Simulation summary

Cs2CaH4 (I4/mmm); r²SCAN+rVV10; mean atomic volume 23 A^3/atom
NaHg2O2I (#180); DFT-r2SCAN; mean atomic volume 22 A^3/atom [measured: volume 21.50 Å³/atom (diffraction)]
Na3W4O12 (Im-3); DFT-r2SCAN; mean atomic volume 12 A^3/atom
MgTa3H4 (#10); DFT-r2SCAN; mean atomic volume 10 A^3/atom
CaPdBr6 (R-3); rev-vdW-DF2; mean atomic volume 28 A^3/atom
barium chlorobromide (#216); r²SCAN+rVV10; mean atomic volume 35 A^3/atom
LaCu5PO (#139); r²SCAN+rVV10; mean atomic volume 14 A^3/atom
Y2BiIn3O9 (#185); DFT-r2SCAN; mean atomic volume 14 A^3/atom
KAlTiO4 (#173); DFT-r2SCAN; mean atomic volume 16 A^3/atom
Bi4ZrTi2O12 (#41); DFT-r2SCAN; mean atomic volume 14 A^3/atom
TiNb (#221); DFT-r2SCAN; mean atomic volume 18 A^3/atom
LiTaPt2 (I4/mmm); DFT-r2SCAN; mean atomic volume 15 A^3/atom
molybdenum borosilicide (T2); DFT-r2SCAN; mean atomic volume 13 A^3/atom [measured: volume 12.46 Å³/atom (diffraction)]
AgAlSn2P4 (#82); r²SCAN+rVV10; mean atomic volume 23 A^3/atom
Pd3ZnSb8 (#148); DFT-r2SCAN; mean atomic volume 24 A^3/atom
YPtSb (P63mc); DFT-r2SCAN; mean atomic volume 22 A^3/atom [measured: YPtSb (F-43m): volume 23.05 Å³/atom (diffraction)]
Cu2Ge (P4/nmm); DFT-r2SCAN; mean atomic volume 14 A^3/atom
Cu2MgSiTe4 (P-42m); r²SCAN+rVV10; mean atomic volume 27 A^3/atom
Ca2MgWO6 (R-3); DFT-r2SCAN; mean atomic volume 12 A^3/atom [measured: Ca2MgWO6 (P21/c): volume 11.60 Å³/atom (293 K, diffraction)]
SnHPO3·H2O (P1); r²SCAN+rVV10; mean atomic volume 11 A^3/atom
Ra2Ba2Hg (#71); r²SCAN+rVV10; mean atomic volume 54 A^3/atom
TlPt2Se3 (#186); DFT-r2SCAN; mean atomic volume 24 A^3/atom
PdSnSe (#198); r²SCAN+rVV10; mean atomic volume 21 A^3/atom
NiGa2Se2 (#160); DFT-r2SCAN; mean atomic volume 20 A^3/atom